Calculated properties

Ta6CN2 (P312, #149), neutral O at an interstitial site, 27-atom simulation cell by r²SCAN => D(E) averaged from about 0.4 eV below to about 0.4 eV above E_F 0.327 states/eV per atom
B3 BeSe by r²SCAN => direction-averaged optical dielectric constant 5.570, directionally averaged long-wavelength refractive index 2.360, refractive index difference n_e − n_o 0.000; vs lab value: electronic permittivity 6.1
CaMnSi (100) surface (P4/nmm, #129), thickness t = 9.8 Å by GGA-PBE => D(E) averaged from about 0.2 eV below to about 0.2 eV above E_F 0.792 states/eV per atom, electron spin polarization in an energy window around E_F -18.04 %, maximum atom-resolved spin moment 2.419 μ_B
Al2In2Sb3N (Cmm2) by rev-vdW-DF2 => average volume per atom 26.8 Å3/atom
MoVS4 (P-6m2), neutral S vacancy (next to 3 V), 24-atom cell by rev-vdW-DF2 => D(E) averaged from about 0.4 eV below to about 0.4 eV above E_F 0.246 states/eV per atom, total spin magnetic moment of the cell 0.001 μ_B, maximum atom-resolved spin moment 0.000 μ_B
ordered NbS1.25Se0.75 (P3m1, #156), Cl-on-S substitution (site 4 of 5), Cl doping level: 20% by GFN1-xTB (tight binding) (remark: doubtful: the average over energy may be far from the value at the Fermi level itself, and can even change the other way) => D(E) averaged from about 0.4 eV below to about 0.4 eV above E_F 0.915 states/eV per atom
HfSSe (P3m1, #156), two-dimensional (2D) nanosheet, 4-layer by r²SCAN (remark: doubtful) => EA 5.17 eV
BaFe2S4 (I4/m), (100) surface, 7.3 Å film by GGA-PBE (remark: doubtful) => electron work function 4.50 eV
monoclinic HfO2 (P21/c), (010) surface, 10.3 Å film by LAK => EA 1.87 eV; vs lab value: HfO2 (phase not stated): electron affinity 2.7 eV
InGaPAs (R3m), (11-20) surface, 6.2 Å film by HSE => calculated E_g 1.05 eV
ordered Hf0.25Ti0.75Si2 (C222, #21), Zr-on-Ti substitution (site 2 of 2), on 1 of 6 sublattice sites by MACE-MPA-0 (machine-learned potential) => energy of substitution 0.11 eV
Ni7Pt (Fm-3m, #225), Pd-on-Ni substitution (next to 12 Ni), on 1 of 28 sublattice sites by GGA-PBE => D(E) averaged from about 0.4 eV below to about 0.4 eV above E_F 1.527 states/eV per atom, electron spin polarization in an energy window around E_F -64.01 %, total spin magnetic moment of the cell 19.42 μ_B, maximum atom-resolved spin moment 0.816 μ_B
anti-CdCl2-type Y2C (11-20) surface, thickness t = 3.6 Å by DFT-LDA (remark: doubtful: it includes the strain energy of another functional's geometry) => surface energy 1.26 J m-2
rocksalt NaCl (Fm-3m, #225) by GGA-PBEsol => a-axis lattice constant 5.589 Å; vs lab value: a = 5.64 Å (cubic)
B1 RbCl (001) surface, thickness t = 13.1 Å by GGA-PBEsol => calculated E_g 4.80 eV; vs lab value: bulk RbCl (Fm-3m): band gap 8.3 eV
MnS2 (P-1, #2) by PBE+D3(BJ) => average volume per atom 15.6 Å3/atom; vs lab value: MnS2 (Pa-3): volume 18.76 Å³/atom (diffraction)
NbWSi4 (010) surface (Cmmm, #65), thickness t = 16.1 Å by GGA-PBE => average distance from each atom to its closest neighbor 2.591 Å, slab thickness between the outermost nuclei 14.42 Å, separation of the closest pair of atoms 2.533 Å
LiTiO2 (I41/amd, #141), Pb-on-Li substitution, Pb doping level: 12.5% by PW91 => D(E) averaged from about 0.4 eV below to about 0.4 eV above E_F 0.410 states/eV per atom
Ti2GeO6 (C2, #5) by SevenNet-0 (machine-learned potential) => polycrystalline shear modulus in the Voigt-Reuss-Hill approximation 16.55 GPa, VRH Young's modulus 37.74 GPa, largest normal-mode wavenumber at the simulation cell's Brillouin-zone center 946.1 cm-1, E_mix (ref. GeO2 and TiO2, both P3221) -8.831 meV atom⁻¹, ν (Hill average) 0.140, longitudinal sound velocity v_l (polycrystalline) 3.861 km s⁻¹
RbSn4P3O12 (F-43c, #219) by r²SCAN => harmonic mean of the directional hole effective masses 2.450 m_0
CoNiSi4 (P4/mmm, #123), Fe-on-Ni substitution, on 1 of 4 sublattice sites by WC => D(E) averaged from about 0.4 eV below to about 0.4 eV above E_F 0.285 states/eV per atom
Ag3Sn (100) surface (Pmmn, #59), thickness t = 9.5 Å by r²SCAN+D3(BJ) => D(E) averaged from about 0.2 eV below to about 0.2 eV above E_F 0.229 states/eV per atom
Hf4C3N (Pm-3m, #221), neutral N antisite on the C site, 32-atom simulation cell by r²SCAN => D(E) averaged from about 0.4 eV below to about 0.4 eV above E_F 0.171 states/eV per atom
high-temperature clinoenstatite (MgSiO3), (001) surface, thickness t = 9.9 Å by GGA-PBE => valence band maximum below the vacuum level 6.16 eV